First-principles data

orthorhombic TiO2 (titanium dioxide) in Pca21, cell parameters taken from HfO2 by DFT (PBEsol) => calculated energy band gap 1.96 eV [observed: unstrained TiO2 (anatase, I41/amd): band gap = 3.23 eV]
monoclinic magnesium cadmium mercury telluride Mg2CdHgTe4 in Cm by hybrid DFT (HSE06) => calculated energy band gap 1.81 eV
LaScAlN3 in P3m1, on the lattice of YScAlN3 by WC => calculated energy band gap 0.00 eV
cubic ordered Ge0.5Si0.5O2 in F-43m by GW (G0W0 from PBE) => calculated energy band gap 7.14 eV
hexagonal tantalum arsenide Ta5As6 in P63/mcm by DFT (PBE) => calculated energy band gap 0.00 eV
tetragonal PbZrO3 (lead zirconate) in P4mm by HSE06@PBE => calculated energy band gap 3.20 eV
smithsonite (ZnCO3) in R-3c, -1% biaxial strain in the (10-10) plane by DFT (LDA) => calculated energy band gap 3.45 eV
monoclinic titanium molybdenum silicide Ti3Mo3Si5 in Cm by rSCAN => calculated energy band gap 0.00 eV
Sb2SeTe2, sheet, +1.2% biaxial strain in its plane by HSE06@PBE => calculated energy band gap 1.09 eV
GeO2 in C2/c, -0.5% biaxial strain in the (001) plane by HSE06@PBE => calculated energy band gap 5.49 eV [observed: unstrained GeO2 (rutile, P42/mnm): band gap = 4.6 eV]
monoclinic Sn2Ge2SeTe3 in Cm by HSE06@PBE => calculated energy band gap 0.65 eV
WMo3O12 in Pm, +1% biaxial strain in the (001) plane by DFT (PBEsol) => calculated energy band gap 1.40 eV
příbramite (copper antimony diselenide) in Pnma, -3% biaxial strain parallel to (010) by HSE06+D3(BJ) => calculated energy band gap 1.08 eV [observed: CuSbSe2 (Pnma): optical gap = 1.04 eV (taken as an indirect gap, at an unstated temperature, by diffuse reflectance, on a powder)]
trigonal WMoSTe3 in P3m1, +1.2% biaxial strain parallel to (0001) by GW (G0W0 from PBE) (remark: doubtful: the step to a band edge, which was taken from another method's bands, may not hold here) => calculated energy band gap 0.54 eV
trigonal In3BN4 in P3m1 by RPBE (remark: doubtful: the gap is so narrow that the bands may be crossed or inverted) => calculated energy band gap 0.14 eV
2H-copper indium oxide in P63/mmc by GW (G0W0 from PBEsol) => calculated energy band gap 1.64 eV
hexagonal molybdenum vanadium sulfide MoVS4 in P-6m2, +1.5% (0001) biaxial strain, out-of-plane dimension fixed by rev-vdW-DF2 => calculated energy band gap 0.00 eV
monoclinic magnesium cadmium zinc selenide Mg2CdZnSe4 in Pm by SCAN => calculated energy band gap 1.91 eV
ZnCdTe2 in P-4m2, at 4.5 GPa by PBE+D2 => calculated energy band gap 1.22 eV
trigonal SnSi2CGe2 in P3m1 by LAK => calculated energy band gap 0.00 eV
trigonal SnGeSi2O8 in P3, at 4 GPa by HSE06@PBE => calculated energy band gap 4.96 eV
Pb2HfZrO6 in Pmm2, on the lattice of Pb2HfTiO6 by DFT (PBE) => calculated energy band gap 2.25 eV
rhombohedral Zn3TeO6 (zinc orthotellurate) in R3 by HSEsol => calculated energy band gap 3.03 eV
trigonal Ga3PAs2 in P3m1 by HSE06@PBE => calculated energy band gap 1.28 eV
tetragonal SrTiO3 (strontium titanate) in P4/mbm by r2SCAN0 => calculated energy band gap 4.42 eV [observed: SrTiO3 (perovskite, Pm-3m): band gap = 3.1 eV (indirect)]
rhombohedral Ta2Si4C5 in R-3m, at 4.5 GPa by rev-vdW-DF2 => calculated energy band gap 0.00 eV
SnReS2Se2 in P-6m2 by DFT (PBE) => calculated energy band gap 0.00 eV
orthorhombic Sn2GeSiO8 in Cmm2, +1.5% biaxial strain parallel to (010) by DFT (PBEsol) => calculated energy band gap 1.05 eV
orthorhombic lead tin titanium sulfide Pb2SnTiS6 in Amm2, at 1 GPa by LAK => calculated energy band gap 1.57 eV
orthorhombic tantalum niobium oxide TaNbO5 in Pmc21 by DFT (PBEsol) => calculated energy band gap 1.82 eV
tetragonal CsTi2CP in P4mm by DFT (PBE) => calculated energy band gap 0.00 eV
trigonal S (sulfur) in P3121 by r2SCAN+rVV10 => calculated energy band gap 2.18 eV [observed: S (Fddd): band gap = 2.6 eV (300 K)]